Simulation summary

At the HSE level, CaGeO3 wollastonite [P-1] shows a calculated least direct gap of 5.55 eV and a calculated band gap with spin-orbit coupling of 5.42 eV.

At the HSE level, GePN3 [Cc] shows a calculated least direct gap of 5.30 eV, a calculated band gap with spin-orbit coupling of 5.30 eV, a density of 4.03 g/cm³ and an energy above competing phases of 34 meV/atom.

According to HSE, MgAs2O6 [P-31m, No. 162] has a calculated least direct gap of 5.41 eV.

According to HSE, CsHg2Br4 [P-1] has a calculated least direct gap of 3.17 eV.

According to HSE, CdBe4Te5 [I-4m2] has a calculated least direct gap of 2.47 eV, a density of 5.30 g/cm³ and an energy above competing phases of 40 meV/atom.

At the HSE level, HgInGa3As4S [R3m, No. 160] shows a calculated least direct gap of 0.55 eV.

At the HSE level, spinel ZnSc2S4 shows a calculated least direct gap of 1.59 eV, a density of 3.24 g/cm³ and an energy above competing phases of 0 meV/atom. In experiments on it, the band gap is 2.07 eV (powder, diffuse reflectance).

At the HSE level, SrZn(OH)4·H2O [P-1] shows a calculated least direct gap of 5.60 eV and a calculated band gap with spin-orbit coupling of 5.59 eV.

According to HSE, CaAgPO4 [Cmcm, No. 63] has a calculated least direct gap of 4.77 eV.

According to HSE, CuAlTeSe [Cc, No. 9] has a calculated least direct gap of 2.17 eV and a calculated band gap with spin-orbit coupling of 2.06 eV.

According to HSE06+D3, kesterite Ag2ZnGeS4 [I-4] has a calculated least direct gap of 2.28 eV, a density of 4.80 g/cm³ and an energy above competing phases of -18 meV/atom. Experiment gives Ag2ZnGeS4 (tetragonal) a density of 4.6799 g/cm³ (calculated from X-ray cell). Experiment gives Ag2ZnGeS4 (tetragonal, I-42m) a band gap of 2.5 eV.

At the r²SCANh level, K3B6O10Cl (KBOC) [R3m, No. 160] shows a calculated least direct gap of 6.89 eV, a density of 2.43 g/cm³ and an energy above competing phases of -9 meV/atom. As measured, it has a density of 2.428 g/cm³ (calculated from X-ray cell, X-ray diffraction).

According to HSE, MgBe2Te3 [Cc] has a calculated least direct gap of 3.13 eV and a calculated band gap with spin-orbit coupling of 2.50 eV.

At the HSE level, LaTiSbO6 [P312, No. 149] shows a calculated least direct gap of 4.88 eV, a density of 5.51 g/cm³ and an energy above competing phases of -13 meV/atom.

According to r²SCANh, CsAg(NO3)2 [C2/m, No. 12] has a calculated least direct gap of 4.10 eV, a calculated band gap with spin-orbit coupling of 4.07 eV, a density of 3.86 g/cm³ and an energy above competing phases of -9 meV/atom.

At the HSE level, SrZn2O3 [Pmn2_1, No. 31] shows a calculated least direct gap of 3.24 eV and a calculated band gap with spin-orbit coupling of 3.24 eV.